formula  symmetry  system  theory  remark  result  experimental value
TaMo2WN4  No. 38  -  PET-OMat-S (machine-learned potential)  -  Voigt–Reuss–Hill shear modulus 165.4 GPa; E_VRH 430.1 GPa; Γ-point frequency of the computational cell's topmost phonon branch 627.0 1/cm; enthalpy of mixing ΔH_mix from the P-6m2 end members Mo3WN4 and Ta3WN4 -17.01 meV per atom; isotropic Poisson ratio (VRH) 0.300; polycrystalline longitudinal sound velocity 6.891 km/s  -
MgSc2HfO6  No. 148  -  HSE06  -  calculated Eg^dir 6.571 eV; hole effective mass (harmonic mean over directions) 2.696 m0  -
antifluorite rubidium telluride  -  -  HSE06  -  calculated Eg^dir 2.853 eV  -
SrAgSi  P63/mmc  on the lattice of SrCuSi  r2SCAN+SOC  doubtful: the average over energy may be far from the value at the Fermi level itself, and can even change the other way  density of states N(E) averaged over approximately EF ± 0.2 eV 0.454 states/eV per atom  -
VTl2F4  I4/mmm  -  HISS  without LO-TO splitting  ω_max(Γ) 460 1/cm  -
Tl2PbI2Cl2  No. 8  -  SevenNet-0 (machine-learned potential)  -  ΔEf -0.98 eV/atom  -
ordered Sn0.5Ge0.4Si0.1  No. 82  -  PBEsol  -  elastic stiffness constant C33 85.17 GPa; elastic stiffness constant C44 40.77 GPa; Γ-point frequency of the computational cell's topmost phonon branch 322.4 1/cm; enthalpy of mixing ΔH_mix from the I-4 end members Ge9Si and Sn9Si 31.68 meV per atom; isotropic Poisson ratio (VRH) 0.250; Vickers hardness (empirical model) 4.912 GPa  -
BaLuO2Cl  No. 99  same cell size and shape as BaLaO2Cl  HSE06  -  calculated Eg^dir 4.682 eV  -
SrPo  Fm-3m  -  optB88-vdW  -  cell volume per atom 40.1 Å³/atom  volume 39.23 Å³/atom (diffraction)
TiAs (titanium arsenide)  No. 187  -  LDA+SOC  -  net spin moment 0.28 μB/atom  -
Au3ZnGa2  No. 123  -  r2SCAN+SOC  doubtful: it includes the strain energy of another functional's geometry  ΔEf -0.09 eV/atom  -
Cu2Co2PtNi  No. 123  (001)-plane biaxial strain: +1%  HSE06  -  calculated electronic band gap 0.00 eV  -